Simulation summary

We ran LDA on t-Te (biaxially strained by -3% in the (0001) plane) (remark: without LO-TO splitting) and found that its ω_max(Γ) is 122 cm⁻¹. As measured, unstrained Te (crystalline tellurium (helical chains), P3121) has a highest zone-centre phonon of 144 cm⁻¹ (Raman spectroscopy). We ran GGA-PBEsol on SnSi2 in I-4m2, No. 119 (biaxially strained by -1.6% in the (110) plane) (remark: without LO-TO splitting) and found that its ω_max(Γ) is 441 cm⁻¹. When ordered ZnS0.5Se0.5 in P3m1, No. 156 is calculated with GGA-PBE (remark: without LO-TO splitting), the ω_max(Γ) is 285 cm⁻¹. We ran PBE+D3(BJ) on InTe in P63/mmc, No. 194 (biaxially strained by -1.2% in the (0001) plane) (remark: without LO-TO splitting) and found that its ω_max(Γ) is 207 cm⁻¹. When K2TeO3 in P-3 is calculated with GGA-PBEsol (remark: without LO-TO splitting), the ω_max(Γ) is 745 cm⁻¹. When NiPd in C2/m is calculated with GGA-PBE (remark: without LO-TO splitting), the ω_max(Γ) is 247 cm⁻¹. We ran SevenNet-l3i5 (machine-learned potential) on Li2TaNbO6 in P4/mmm, No. 123 (remark: without LO-TO splitting) and found that its ω_max(Γ) is 889 cm⁻¹. When CaPbTi2O6 in I-42m, No. 121 is calculated with SevenNet-0 (machine-learned potential) (remark: without LO-TO splitting), the ω_max(Γ) is 769 cm⁻¹. When PtAl2 in I4/mmm (-3% biaxial strain in the (001) plane, other dimensions held) is calculated with PW91 (remark: without LO-TO splitting), the ω_max(Γ) is 449 cm⁻¹. When hexagonal LaCl3 in P63/m is calculated with GGA-PBE (remark: without LO-TO splitting), the ω_max(Γ) is 241 cm⁻¹. Measurements on LaCl3 (P63/m) find a highest zone-centre phonon of 217 cm⁻¹ (Raman scattering). When RuNiSi3 in I4mm is calculated with PET-OMat-S (machine-learned potential) (remark: without LO-TO splitting), the ω_max(Γ) is 417 cm⁻¹. We ran GGA-PBEsol on LuAgS2 in I41/amd, No. 141 (biaxially strained by +0.8% in the (100) plane) (remark: without LO-TO splitting) and found that its ω_max(Γ) is 306 cm⁻¹. We ran Stillinger-Weber (force field) on ordered Cd0.2Hg0.8S in I-4m2, No. 119 (remark: without LO-TO splitting) and found that its ω_max(Γ) is 365 cm⁻¹. When Li2ZnOSe in P4/mmm, No. 123 (+2.4% [100] uniaxial strain, lateral dimensions fixed) is calculated with GGA-PBE (remark: without LO-TO splitting), the ω_max(Γ) is 489 cm⁻¹. We ran GGA-PBE on Mg2CdZnO4 in P3m1, No. 156 (biaxially strained by +1.2% in the (11-20) plane) (remark: without LO-TO splitting) and found that its ω_max(Γ) is 588 cm⁻¹. We ran MACE-MPA-0 (machine-learned potential) on HfNiPb5 in P4/mmm (remark: without LO-TO splitting) and found that its ω_max(Γ) is 105 cm⁻¹.